HSE06 predicts that AgCu₃Te₄Zr (P-43m) has a calculated min. direct gap of 2.51 eV.

HSE06 predicts that La₂O₂Pt (I4/mmm) has a calculated min. direct gap of 1.37 eV, a mass density of 8.30 g/cc and a signed distance to the hull of all other phases (positive above) of 110 meV per atom.

HSE06 gives C₂N₂S (Cmcm) a calculated min. direct gap of 5.09 eV.

r2SCAN+D4 gives S2Br2 (Aea2) a calculated min. direct gap of 2.38 eV.

r2SCAN gives GaO₆OsSr₂ (P4/mmm) a calculated min. direct gap of 1.29 eV.

r2SCAN+rVV10 predicts that zircon-type O₄PSc has a calculated min. direct gap of 5.49 eV.

HSEsol gives Be₃Na₂RbSb₃ (P-62m) a calculated min. direct gap of 1.34 eV, a mass density of 3.81 g/cc and a signed distance to the hull of all other phases (positive above) of 53 meV per atom.

HSE06 gives BaHgSe2 (I4/mcm) a calculated min. direct gap of 2.42 eV. As measured, BaHgSe2 (Pmc21) has a band gap of 1.56 eV (optical diffuse reflectance spectroscopy).

HSE06 predicts that CsBa2Br5 (I4/mcm) has a calculated min. direct gap of 5.47 eV.

HSE06 predicts that LiLu₂NbO₆ (Pnnm) has a calculated min. direct gap of 4.98 eV and a mass density of 7.06 g/cc.

HSE06 gives BrGeN (Pca2₁) a calculated min. direct gap of 3.96 eV.

r2SCAN+D4 predicts that Cl₂HLuO (C2/m) has a calculated min. direct gap of 4.68 eV.

r2SCAN gives InO₃Y (P6₃cm) a calculated min. direct gap of 2.86 eV.

HSE06 predicts that Cs2NbSBr5 (I4mm) has a calculated min. direct gap of 2.54 eV and a mass density of 3.97 g/cc.

r2SCAN+U gives FeO₈Re₂ (Pmn2₁) a calculated min. direct gap of 1.99 eV.

HSEsol predicts that AlKTe₂ (C2/c) has a calculated min. direct gap of 2.82 eV, a calculated band gap with SOC of 2.75 eV, a mass density of 3.82 g/cc and a signed distance to the hull of all other phases (positive above) of -71 meV per atom.